r²SCAN+rVV10 run on Y₃NaSiS₇ in P6₃ (remark: without LO-TO splitting) finished: highest zone-center phonon frequency = 557 cm⁻¹
GGA-PBEsol run on CuAcSi₃ in I4mm finished: net magnetic moment = 0.00 μB per atom
r²SCAN+rVV10 run on SnInBr₃ in Cmcm finished: formation energy = -0.78 eV per atom
G0W0@r²SCAN run on BaTiS3 in P63mc finished: least direct gap by G0W0 from r2SCAN = 0.86 eV, excess of the least direct gap over the band gap by G0W0 from r2SCAN = 0.00 eV [measured: BaTiS3 (quasi-1D hexagonal, P63cm): band gap 0.35 eV (polarised infrared transmission)]
Boltzmann equation in r²SCAN run on Ra₂SiO₄ in Pnma, temperature: 300 finished: mean lattice thermal conductivity in r2SCAN at 300 K = 1.14 W/(m K), lattice thermal conductivity in its worst direction at 300 K by the Boltzmann equation in r2SCAN = 0.98 W/(m K), ratio of the best direction's lattice thermal conductivity to the worst's at 300 K by the Boltzmann equation in r2SCAN = 1.32, mean width of the phonons, as a share of their frequency, at 300 K by the Boltzmann equation in r2SCAN = 4.5 %, share of the lattice thermal conductivity that is tunnelling between modes at 300 K by the Boltzmann equation in r2SCAN = 21 %
linear response in PBEsol run on AlGaLi in Cmmm finished: electron-phonon coupling λ = 0.51
r²SCAN+rVV10 run on CaSn(BO3)2 in R-3 finished: net magnetic moment = 0.00 μB per atom
r²SCAN run on β-TeI in C2/m finished: field gradient Vzz at I = 99.64 10²¹ V/m², asymmetry η of the gradient at I = 0.01, frequency of ¹²⁷I's highest NQR line = 497.2 MHz
GGA-PBEsol run on Zr₂CaSrO₆ in P4₂mc finished: formation energy = -3.38 eV per atom
GGA-PBEsol run on RuZrB₃ in Cmcm finished: net magnetic moment = 0.00 μB per atom
r²SCAN, of the electrons alone run on TaO2(OCN) in P21 finished: refractive index = 1.892, birefringence = 0.287
r²SCAN run on Pd₃Ca₂Si in R3̄m finished: net magnetic moment = 0.00 μB per atom